Simulation summary

Sn₂Pt₅Y [Immm]
functional: DFT (r2SCAN)
Y 4d contribution to N(EF) in states per eV per Y atom: 0.22
Pt 5d contribution to N(EF) in states per eV per Pt atom: 0.19
Sn 5s contribution to N(EF) in states per eV per Sn atom: 0.049
Sn 5p contribution to N(EF) in states per eV per Sn atom: 0.31

Al₃Zn₄Ag₂ [C2/m]
functional: DFT (r2SCAN)
main component Vzz of the EFG tensor at Ag: 1.24 ×10²¹ V/m²
Ag quadrupolar asymmetry parameter ηQ: 0.10

Y₆C₃OS₂ [C2/m]
functional: DFT (r2SCAN)
incompressibility: 115 GPa

LaBa₂NaS₄ [P2/m]
functional: r²SCAN+rVV10 shifted to the HSE06 gap
refractive index at 589 nm in a direction 42° from the a axis: 2.27
n (E ∥ b, λ = 589 nm): 2.29
refractive index n for 589 nm light polarised at 23° to the c axis: 2.36

PtK₆As₂ [R3̄m]
functional: r²SCAN+rVV10
imaginary part of the dielectric constant due to interband transitions at 0.5 eV: 1.2
imaginary part of the dielectric constant due to interband transitions at 0.75 eV: 1.6
imaginary part of the dielectric constant due to interband transitions at 1 eV: 3.0
imaginary part of the dielectric constant due to interband transitions at 1.25 eV: 3.7
imaginary part of the dielectric constant due to interband transitions at 1.5 eV: 7.9
imaginary part of the dielectric constant due to interband transitions at 2 eV: 4.1

PtS2 [R-3m]
functional: r²SCAN+rVV10
E above hull: 0.0 meV/atom
cohesive energy (E_coh): 4.53 eV per atom
mass per unit volume: 7.45 g/cm³
ΔEf with SOC: -0.443 eV per atom
experiment: PtS2 (P-3m1): cohesive energy = 4.25 eV per atom (heats of formation), density = 7.85 g/cm³ (300 K), formation enthalpy = -26 kcal/mol (298 K)

chalcopyrite ZnGeN₂
functional: DFT (r2SCAN)
pressure derivative of the band gap: 31.3 meV/GPa
calculated V(dE_g/dV): -5.87 eV
calculated dE_g^dir/d ln V: -5.87 eV
K: 188 GPa

double perovskite In₂MnNiO₆
functional: hybrid DFT (HSE06)
size of the largest magnetic moment inside any manganese atomic sphere: 2.73 Bohr magnetons
size of the largest magnetic moment inside any nickel atomic sphere: 1.68 Bohr magnetons
experiment: ordered moment = 3 μB (for Mn, 1.5 K, neutron powder diffraction), ordered moment = 2.17 μB (for Ni, 1.5 K, neutron powder diffraction)